DFT results

Within r2SCAN, BaSrRh4Sn2 [P-6m2] is found to have a calculated band gap of 0.00 eV. Within r2SCAN, Pd5Pt2Cu [Immm] is found to have a calculated band gap of 0.00 eV. Within r2SCAN+U, SrMn(CO3)2 [R-3] is found to have a calculated band gap of 4.39 eV. VFeRu2 [Fm-3m] was studied in r2SCAN, where its calculated band gap equals 0.00 eV. Within r2SCAN, AgAu4 [I4/m] is found to have a calculated band gap of 0.00 eV. NaMoO3(IO3) [P2_1] was studied in HSE06, where its calculated band gap equals 3.66 eV. In experiments on LuFe2O4 (R-3m), the optical gap is 0.5 eV (roughly, the onset of charge transfer from Fe²⁺ to Fe³⁺, at an unstated temperature, from optical transmittance, on a single crystal). Within r2SCAN+U, LuFe2O4 [C2/m] is found to have a calculated band gap of 0.00 eV. Within HSE06, Cu3(PO4)2 [P2_1/c] is found to have a calculated band gap of 3.60 eV. Within HSE06, AcRuSiH [P4/nmm] is found to have a calculated band gap of 0.00 eV. Within r2SCAN, ScZrPd2Zn2 [P-3m1] is found to have a calculated band gap of 0.00 eV. MgMn2F6 [P4_2/mnm] was studied in HSE06, where its calculated band gap equals 5.21 eV. Cs3Mo2O8H [C2/m] was studied in HSE06, where its calculated band gap equals 5.82 eV. Na3Li3CdI8 [R-3m] was studied in r2SCAN+rVV10, where its calculated band gap equals 2.80 eV. Within HSE06, InAl3N4 [Cm] is found to have a calculated band gap of 3.50 eV. Within r2SCAN, Sc4GaSiO [Cmcm] is found to have a calculated band gap of 0.00 eV. Within r2SCAN, Ti2Pd3Ag [P4/mmm] is found to have a calculated band gap of 0.00 eV. Measurements on PdPS (Pbcn) find an optical gap of 1.38 eV (single crystal, 298 K, optical transmission). PdPS [Pbcn] was studied in HSE06, where its calculated band gap equals 1.81 eV. Within HSE06, Cm2SiBr2 [P-3m1] is found to have a calculated band gap of 0.00 eV. Within r2SCAN+rVV10, Na2AgYI6 [R3] is found to have a calculated band gap of 3.39 eV. Within HSE06, C16H13BrO2 [P2_1] is found to have a calculated band gap of 3.36 eV. Within HSE06, Rb5CmO4 [Pmmn] is found to have a calculated band gap of 2.53 eV. PaHTeBr [R3m] was studied in HSE06, where its calculated band gap equals 1.83 eV. ZnNb4Se8 [P6_3/mmc] was studied in HSE06, where its calculated band gap equals 0.00 eV. Within HSE06, C4H4CaO6 [C2/c] is found to have a calculated band gap of 6.31 eV.